DFT results

orthorhombic Sn$_2$Ru$_3$CoMn$_2$ (Fmmm); AM05; calculated band-gap energy: 0.00 eV
hexagonal Cu$_4$PtLa (P$\bar{6}$m2), on the lattice of SrPtCu4; r2SCAN; phonon resistivity ρ$_{ph}$ perpendicular to c at T = 300 K: 31.23 uOhm cm; ρ$_c$ (phonon-limited, 300 K): 14.11 uOhm cm; electron-phonon coupling strength λ: 0.334; 300 K electron mean free path: 6.804 nm
tetragonal GeTe$_2$ (I4/mcm); AM05 (remark: doubtful); DOS within ~0.4 eV of E$_F$: 0.321 states/eV per atom
tetragonal GaIn$_4$N$_5$ (I$\bar{4}$); PET-OMat-S (machine-learned potential); modulus of rigidity (Hill average): 63.26 GPa; Hill-averaged Young's modulus: 162.7 GPa; elastic stiffness constant C$_{11}$: 194.8 GPa; elastic stiffness constant C$_{12}$: 82.69 GPa; elastic stiffness constant C$_{13}$: 101.9 GPa; elastic stiffness constant C$_{33}$: 177.4 GPa
trigonal NbTaSrBa$_3$O$_9$ (P3m1); SevenNet-0 (machine-learned potential); V/N: 16.3 Å^3/atom
orthorhombic Cu$_2$SrO$_3$ (Cmmm); LDA; V/N: 12.6 Å^3/atom
rhombohedral GaNb$_2$TiC$_3$ (R3m); r2SCAN+SOC (remark: doubtful: it includes the strain energy of another functional's geometry); formation energy per atom: -0.17 eV/atom
cubic RhRuP (F$\bar{4}$3m); SOGGA; V/N: 13.6 Å^3/atom
zinc-blende AlAs, +1% biaxial strain in the (111) plane; r2SCAN+D4; static ε$_r$: 10.3 [expt.: unstrained AlAs (F-43m): static permittivity 10.06 (300 K, derived from the measured refractive index)]
rhombohedral AlGa$_2$InAs$_4$ (R3m), on the lattice of InGa2AlP4; r2SCAN+D3(BJ)-ATM (remark: doubtful); average high-frequency dielectric constant: 9.843; long-wavelength refractive index n$_∞$ averaged over polarisation directions: 3.137
InAlBSb3 (Cm); r2SCAN; a-axis lattice constant: 7.332 Å; b lattice parameter: 4.230 Å; c-axis length: 10.63 Å; density: 5.217 g/cc; mean nearest-neighbour (NN) spacing: 2.521 Å; average bond length from In to its 4 closest atoms: 2.756 Å
monoclinic CaGe$_4$O$_9$ (C2), -0.5% biaxial strain in the (010) plane; r2SCAN; longest Ca–neighbour distance in the first coordination sphere: 2.566 Å; strain perpendicular to the (010) plane: 0.473 %
rhombohedral AlSc$_2$Y$_2$N$_5$ (R3m); EV93 (remark: doubtful); average high-frequency dielectric constant: 10.30; long-wavelength refractive index n$_∞$ averaged over polarisation directions: 3.210
trigonal RhIrSrO$_6$ (P312); PBEsol; net magnetic moment μ: 0.16 μ_B/atom
triclinic GaNaGeSe$_3$S (P1); r2SCAN; static ε$_r$: 8.3
tetragonal SnHgCu$_2$Te$_4$ (I$\bar{4}$2m); HSE06; V/N: 30.4 Å^3/atom
orthorhombic CsO (Cmce), +0.75% uniaxial strain along [010]; GAM; static ε$_r$: 9.3
cubic PbZn$_2$O$_4$ (Fd$\bar{3}$m); HSE06; calculated band-gap energy: 1.10 eV
rhombohedral MnMgC$_2$O$_6$ (R$\bar{3}$), -1% biaxial strain in the (10-10) plane; HSE06; calculated band-gap energy: 5.48 eV
rhombohedral Ag$_8$SF$_6$ (R$\bar{3}$); HSE06; calculated E$_g$^dir: 1.393 eV; harmonic average of the effective mass of holes over crystal directions: 1.373 m_0
rhombohedral Mg$_2$CdS$_2$Se (R3m); OFR2; V/N: 24.2 Å^3/atom
tetragonal Al$_2$SiSe (I$\bar{4}$2d); PBEsol (remark: doubtful); average high-frequency dielectric constant: 10.56; long-wavelength refractive index n$_∞$ averaged over polarisation directions: 3.249
monoclinic NaO$_2$Cl (C2/c), -0.5% uniaxial strain along [001]; r2SCAN; static ε$_r$: 4.5
FeSeS (Pmn21); PET-OMat-S (machine-learned potential); modulus of rigidity (Hill average): 104.1 GPa; Hill-averaged Young's modulus: 247.7 GPa; Poisson's ratio (Voigt–Reuss–Hill average): 0.190; polycrystalline longitudinal elastic wave velocity v$_l$: 6.659 km/s; polycrystalline transverse sound velocity: 4.120 km/s; elastic-constant Debye temperature T$_D$: 547.8 K
orthorhombic MgHg$_3$SeTe$_3$ (Pmm2); PET-MAD-S 1.6+D3(BJ) (machine-learned potential) (remark: without LO-TO splitting); highest optical phonon frequency at Γ: 257 1/cm
orthorhombic AlAuO$_2$ (Pna2$_1$); MACE-MPA-0 (machine-learned potential); bulk elastic modulus: 103 GPa
tetragonal Cd$_2$Rb$_2$F$_4$BrCl (I4mm), at 0.5 GPa; PBE0; calculated E$_g$^dir: 5.414 eV
orthorhombic TaLaO$_4$, -3% biaxial strain in the (100) plane; PET-MAD-S 1.6 (machine-learned potential) (remark: without LO-TO splitting); highest optical phonon frequency at Γ: 836 1/cm [expt.: unstrained TaLaO4 (P21/c): highest zone-centre phonon 832 cm⁻¹ (polycrystal, 97.5% dense, infrared reflectivity fit)]
trigonal Sn$_2$TiHfC$_4$ (P3m1); PET-MAD-S 1.6+D3(BJ) (machine-learned potential); bulk elastic modulus: 152 GPa
tetragonal PdNi$_2$Cr (P4/mmm); PBEsol; V/N: 11.9 Å^3/atom
TiPt2S2Se4 (C2/m), on the lattice of HfPt2S2Se4; rVV10; calculated band-gap energy: 0.22 eV
Ca2MgAsClI2 (Pm); PET-MAD-S 1.6 (machine-learned potential); formation energy per atom: -1.57 eV/atom